DFT results

[DFT (LDA)] TiAl2 [Cmmm], (010) surface, 12.1 Å film: surface energy per unit area = 1.9 J m-2
[PET-OMat-S (machine-learned potential)] Al2GaInO6 [P-3m1], Sn atom occupying an Al lattice site, 1/8 substitution: energy of substitution = 5.2 eV
[DFT-PBEsol] Na4MnN2S [P4/mmm], neutral Na vacancy (10-fold site), 32-atom cell: largest atomic shift in the host crystal = 1.209 angstrom
[DFT-PBE] ScGe2SbSe5, Cd atom occupying a Sb lattice site in a sheet, 1/4 substitution (remark: doubtful): work function Φ = 6.3 eV
[PET-OMat-S (machine-learned potential)] VCuSSe [Pmm2]: modulus of rigidity (Hill average) = 15.23 GPa, Young's modulus (Voigt–Reuss–Hill average) = 42.66 GPa, νH = 0.400
[DFT-PBE] GaAlSr6N6 [P-6], C atom occupying a N lattice site (next to 1 Ga), 1/12 substitution: net spin magnetisation per cell = 1 Bohr magnetons, maximum atom-resolved spin moment = 0.417 Bohr magnetons
[DFT-PBEsol] PbGeCSi [P3m1]: V/N = 20 Å^3/atom
[r2SCAN+D3(BJ)-ATM] NbTaO5 [P21/m], (010) surface, 7.7 Å thin film: computed minimum direct energy gap = 3.435 eV
[DFT (r2SCAN)] Ge3Si3N8 [Imm2]: a-axis length = 5.631 angstrom, lattice constant b = 5.654 angstrom, unit cell dimension c = 7.981 angstrom
[DFT-PBE] CdYCsTe2Se [Cmcm]: average bond length from Te to its 3 closest atoms = 3.014 angstrom
[DFT-PBE] ZnSnO3 [C2/m], (001) surface, 6.0 Å film: ionization potential = 7.5 eV
[DFT-PBE] molybdenum mononitride [P63/mmc], O atom occupying a N lattice site, dopant: O, 25%: average DOS within approximately ±0.4 eV of the Fermi level = 0.593 states/eV per atom
[revPBE] VTiO4 [P1], neutral vanadium vacancy, vs. pure elements, 36 atoms/cell (remark: doubtful: it includes the strain energy of another functional's geometry): E_f = 4.6 eV
[LAK] GaIn5Se6, sheet (remark: doubtful): electron affinity = 3.8 eV
[PBE+D3(BJ)] ZrHfS4 [P-3m1], Cl atom occupying a S lattice site (site 2 of 4), 1/24 substitution (remark: doubtful): net spin magnetisation per cell = 0.462 Bohr magnetons, maximum atom-resolved spin moment = 0.080 Bohr magnetons
[DFT-PBE] HfZrSi2 [Pmc21], (010) surface, 5.3 Å film: surface energy per unit area = 2.3 J m-2
[MACE-MPA-0 (machine-learned potential)] OsZrP [P31m], As atom occupying a P lattice site (next to 6 Os and 3 Zr), 1/9 substitution: energy of substitution = 1.0 eV
[DFT-PBEsol] Al2Ga3AsSb4 [Cm], neutral Sb vacancy (site 3 of 4), cell size N_atoms = 30 (remark: doubtful): average DOS within approximately ±0.4 eV of the Fermi level = 0.160 states/eV per atom
[DFT-PBE] Ge3Sn2SiN8 [Pm] (remark: doubtful): directionally averaged hole effective mass (harmonic mean) = 3.836 m_e
[DFT-PBEsol] rhombohedral LN [R3c]: V/N = 11 Å^3/atom; vs expt.: volume = 10.61 Å³/atom (293 K, diffraction)
[DFT (r2SCAN)] K2PtC2 [P-3m1], (11-20) surface, 12.7 Å film: average distance from each atom to its closest neighbor = 2.048 angstrom, extent of the slab's atomic coordinates along the surface normal = 10.16 angstrom, shortest interatomic distance = 1.261 angstrom
[LDA+U] Sr2CoMnO5 [P4/mmm] (remark: doubtful): average DOS within approximately ±0.4 eV of the Fermi level = 0.360 states/eV per atom, spin polarisation near the Fermi level = -56.84 %
[PET-OMAD-S (machine-learned potential)] Sn3Au8K2Ge [Fmm2]: highest Γ-point phonon frequency of the simulation cell = 162.6 cm-1
[DFT-PBE] Cd2ZnSeSTe [Pmm2], Cl substituting for S (next to 2 Cd and 2 Zn), 1 in 4: computed largest gap near EF = 0.401 eV, computed occupied-unoccupied gap = 0.000 eV
[DFT (LDA)] chalcopyrite copper aluminum sulfide, (110) surface, 9.4 Å thin film: ionization potential = 5.8 eV
[DFT-PBE] rock salt barium sulphide, (110) surface, 15.7 Å thin film: electron affinity = 1.8 eV; vs expt.: BaS (cubic, Fm-3m): electron affinity = 0.84 eV (800 K)
[DFT-PBEsol] ScS, (110) film, about 11 Å thick, with La for the outermost Sc: average DOS within approximately ±0.2 eV of the Fermi level = 0.571 states/eV per atom
[DFT (r2SCAN)] WNb [Cmmm], (010) surface, 11.2 Å thin film (remark: doubtful: it includes the strain energy of another functional's geometry): surface energy per unit area = 2.7 J m-2
[DFT-PBEsol] AlBiFe2O6 [R3], Sn substituting for Bi, 1 in 4 (remark: doubtful): net spin magnetisation per cell = 0.317 Bohr magnetons, maximum atom-resolved spin moment = 3.635 Bohr magnetons
[DFT-PBEsol] cadmium metal [I4/mmm]: V/N = 21 Å^3/atom; vs expt.: Cd (P63/mmc): volume = 21.59 Å³/atom (diffraction)
[PET-OMat-S (machine-learned potential)] Co5Ge2Si3 [C2/m]: bulk elastic modulus = 158 GPa
[DFT-PBE] calcium magnesium silicide [Pnma], (010) surface, 4.4 Å thin film (remark: doubtful: it includes the strain energy of another functional's geometry): surface energy per unit area = 1.0 J m-2